Calculated properties

fcc In by WC → computed bandgap energy 0.00 eV; vs observed: In (I4/mmm): band gap 0 eV (a metal, no gap)
WMoO5 (Amm2), +3.6% biaxial strain in the (001) plane by r²SCAN → distance from O to its farthest first-shell neighbor 2.503 Å, (001) out-of-plane strain -1.894 %
V2SiN2S2 (P-6m2), -2.4% biaxial strain in the (0001) plane by GGA-PBEsol → average volume per atom 10.9 Å^3/atom
CdSn3O4, freestanding sheet, +2% uniaxial strain in its plane, at right angles to a shortest lattice vector by GLLB-SC → computed min. direct gap 3.603 eV
Sr3CrTaO7 (I4mm) by PBE+U → average volume per atom 13.9 Å^3/atom
LiTl2Bi3Se6 (C2/m) by RPBE → directional harmonic mean hole mass ⟨1/mh*⟩⁻¹ 0.325 mₑ
Cd3ZnTe2Se2 (Amm2), -3.6% uniaxial strain along [001] by vdW-DF-cx → computed bandgap energy 0.62 eV
HfZrO4 (Pmmn), +1.6% biaxial strain in the (001) plane by DFT-LDA → distance from Hf to its farthest first-shell neighbor 2.337 Å, (001) out-of-plane strain -0.619 %
MgZn2O3 (P3m1) by GGA-PBE → formation enthalpy -1.98 eV per atom
K2AuInI6 (P4/mmm), at 4 GPa by SevenNet-0 (machine-learned potential) → average volume per atom 36.6 Å^3/atom
24R-SiC, -1.2% uniaxial strain along [1-100] by Tersoff (force field) → average volume per atom 10.3 Å^3/atom; vs observed: unstrained SiC (24-layer polytype, R3m): volume 10.37 Å³/atom (diffraction)
AsS (Fm-3m) by GGA-PBE → density of states within about 0.2 eV of the Fermi energy 0.642 states/eV per atom
ZrSSe, freestanding sheet by HSE03 (remark: doubtful) → electron affinity χ 5.05 eV
ThFe2 (Fd-3m), spins ferromagnetic by DFT-LDA → average volume per atom 15.1 Å^3/atom; vs observed: ThFe2 (I4/mmm): volume 26.69 Å³/atom (diffraction)
Zr3PtS8 (R-3m) by GGA-PBE → directional harmonic mean hole mass ⟨1/mh*⟩⁻¹ 0.674 mₑ, G_Hill 22.44 GPa, E_Hill 56.24 GPa, C11 81.16 GPa, C12 23.69 GPa
ScMg2Se3F (P-6m2), +1.5% biaxial strain in the (0001) plane by WC → computed min. direct gap 1.649 eV
Ta2Nb2ZrMoN6 (P-6) by r²SCAN → computed bandgap energy 0.00 eV
MgTbCo (Pnma) by GGA-PBE → average volume per atom 19.8 Å^3/atom
LiNi2PbF9 (C2/c) by PBE+U → lattice constant a 6.459 Å, b-axis lattice constant 13.51 Å, c 7.430 Å, angle β between the conventional lattice vectors a and c 90.20 deg
CdZnTe2 (R3m) by GGA-PBEsol → calculated density 5.838 g/cc, ⟨dNN⟩ 2.671 Å, lattice constant a 4.423 Å, c 21.81 Å, average of the 4 shortest interatomic distances from the Te site 2.717 Å
Mg4TeO7 (F-43m), -3.6% biaxial strain in the (001) plane by PET-OMat-S (machine-learned potential) → total energy per atom referenced to zero strain 13.02 meV per atom, average in-plane stress (tensile positive) -4.447 GPa
Cu2Sb-type Mn2Sb, -1.5% uniaxial strain along [001] by PET-OMat-S (machine-learned potential) → total energy per atom referenced to zero strain 1.540 meV per atom, σ (uniaxial, tension positive) 0.688 GPa
cubic PbHfO3 (Pm-3m), at 5 GPa by revTPSS → bulk modulus B 200 GPa; vs observed: PbHfO3 (orthorhombic perovskite, Pbam) at ambient pressure: bulk modulus 142 GPa
Al6PAs5 (Pm) by GGA-PBEsol → formation enthalpy -0.45 eV per atom